Computed values

A (010) film of TlF (about 9 Å thick, with Cs for the outermost Tl) was studied in HSEsol, where its calculated band gap equals 4.33 eV.
Within r²SCAN, delafossite ScAgO2 is found to have a calculated band gap of 2.52 eV. As measured, it has an optical gap of 3.8 eV (powder, diffuse reflectance).
Within HSE, the (010) surface of MgCd4Se2Te3 (Cm) (8.9 Å film) is found to have a calculated band gap of 2.39 eV.
Within r²SCAN, the (100) surface of ScTa2Ru (Immm) (9.5 Å film) is found to have a calculated band gap of 0.00 eV.
Within HSE, monoclinic In2Al2PSb3(010) (Cm, #8) (6.6 Å slab) is found to have a calculated band gap of 0.80 eV.
tetragonal K4InBr4Cl (I4/m, #87) was studied in HSE, where its calculated band gap equals 4.00 eV.
The (110) surface of Mg3BN3 (P4/mmm) (10.9 Å film) was studied in r²SCAN, where its calculated band gap equals 0.83 eV.
Within r2SCAN+SOC, tetragonal YTiIr2Al(100) (I-4m2, #119) (4.0 Å slab) is found to have a calculated band gap of 0.00 eV.
hexagonal Y3FeAl3Sn2(10-10) (P-62m, #189) (18.6 Å slab) was studied in HSEsol, where its calculated band gap equals 0.00 eV.
Within HSE, monoclinic RbKBa4Bi2O10 (C2/m, #12) is found to have a calculated band gap of 3.06 eV.
Within r²SCAN, trigonal KLi2LuSb2(11-20) (P-3m1, #164) (6.9 Å slab) is found to have a calculated band gap of 1.27 eV.
A 2D sheet of tetragonal Ta5Te2 (I4/mmm, #139) (1-layer slab) was studied in HSE06+D3(BJ), where its calculated band gap equals 0.00 eV.